tetragonal Ta<sub>2</sub>Ti<sub>2</sub>GeSi (P4mm) by MACE-MPA-0 (machine-learned potential) (remark: without LO-TO splitting) => ω<sub>max</sub>(Γ) 377 cm^-1
trigonal TiSi<sub>2</sub>C<sub>3</sub> (P3m1), -1% uniaxial strain along [0001] by B3PW91 => calculated minimum vertical band gap 2.470 eV
fluorite cadmium fluoride (Fm-3m) by DFT (PBEsol) => V/N 13.0 A^3/atom [observed: volume 13.03 Å³/atom (diffraction)]
Y2VPO8 (I-4m2) by DFT (PBEsol) => static k value 10.4
Zr10AgAu (C2/m) by DFT (PBEsol) => mean distance between the zirconium site and the 14 closest atoms 3.219 angstrom
Sc6GaN7 (I4/mmm) by PET-OMAD-S (machine-learned potential) => V/N 10.9 A^3/atom
triclinic Rb<sub>3</sub>ZnF<sub>6</sub> (P-1), on the lattice of K3ZnF6 by vdW-DF-C09 => DOS within ~0.2 eV of E<sub>F</sub> 0.757 states/eV per atom
trigonal Fe<sub>3</sub>Al<sub>2</sub>Si (P-3m1) by r2SCAN meta-GGA (remark: without LO-TO splitting) => ω<sub>max</sub>(Γ) 410 cm^-1
tetragonal scandium niobate (I4<sub>1</sub>/a) by SevenNet-l3i5 (machine-learned potential) (remark: without LO-TO splitting) => ω<sub>max</sub>(Γ) 752 cm^-1
tetragonal SrCaF<sub>4</sub> (I4<sub>1</sub>/amd) by r2SCANh => calculated VBM–CBM gap 8.79 eV
monoclinic LaY<sub>2</sub>Tl<sub>3</sub>Se<sub>6</sub> (C2/m) by DFT (PBEsol) => average electronic part of the relative permittivity 8.496, long-wavelength refractive index n<sub>∞</sub> averaged over polarisation directions 2.915
cubic ceria, -2.4% biaxial strain in the (001) plane, other dimensions held by DFT (PBEsol) => total energy per atom referenced to zero strain 24.07 meV per atom, mean in-plane stress σ<sub>∥</sub> (positive = tensile) -12.52 GPa
tetragonal BaCuAlSi<sub>2</sub> (I-4m2) by SG4 => DOS within ~0.2 eV of E<sub>F</sub> 0.234 states/eV per atom, modulus of rigidity (Hill average) 46.26 GPa, E<sub>Hill</sub> 116.5 GPa, elastic constant C<sub>11</sub> 141.8 GPa, elastic constant C<sub>12</sub> 38.52 GPa, elastic constant C<sub>13</sub> 58.27 GPa
hexagonal Sc<sub>3</sub>Au<sub>2</sub>Sn<sub>3</sub> (P-62m) by AM05 => DOS within ~0.2 eV of E<sub>F</sub> 0.549 states/eV per atom
tetragonal ScSeF (P4/nmm) by SCAN0 => calculated VBM–CBM gap 2.35 eV
tetragonal CsCaAs (P4/nmm) by DFT (PBEsol) => electron band mass 0.22 m_0
Cd2Zn6S5Se3 (P3m1) by PET-OMat-S (machine-learned potential) => incompressibility 59 GPa
rhombohedral Cs<sub>2</sub>SrSe<sub>2</sub>O<sub>8</sub> (R-3m) by MACE-MPA-0 (machine-learned potential) => elastic constant C<sub>11</sub> 25.37 GPa, elastic constant C<sub>12</sub> 42.42 GPa, elastic constant C<sub>13</sub> 12.55 GPa, elastic constant C<sub>33</sub> 27.34 GPa, elastic constant C<sub>44</sub> 8.13 GPa, highest zone-center phonon frequency of the computed cell 839.0 cm^-1
Heusler TiCo2Al (Fm-3m), +2% uniaxial strain along [110] by r2SCAN meta-GGA (remark: without LO-TO splitting) => ω<sub>max</sub>(Γ) 354 cm^-1
cubic CaAgAs (F-43m) by AM05 => calculated VBM–CBM gap 0.00 eV
La4SbAs3 (Pm-3m) by rev-vdW-DF2 (remark: doubtful: it includes the strain energy of another functional's geometry) => formation enthalpy -1.47 eV atom⁻¹
tetragonal Cd<sub>4</sub>SeTe<sub>3</sub> (P4/mmm) by SevenNet-0 (machine-learned potential) (remark: without LO-TO splitting) => ω<sub>max</sub>(Γ) 125 cm^-1
t-hafnium oxide, +1% uniaxial strain along [110] by r2SCAN meta-GGA => mean transverse normal strain -0.198 %
Ag3AuAl4 (I4mm) by PET-OMAD-S (machine-learned potential) => V/N 16.3 A^3/atom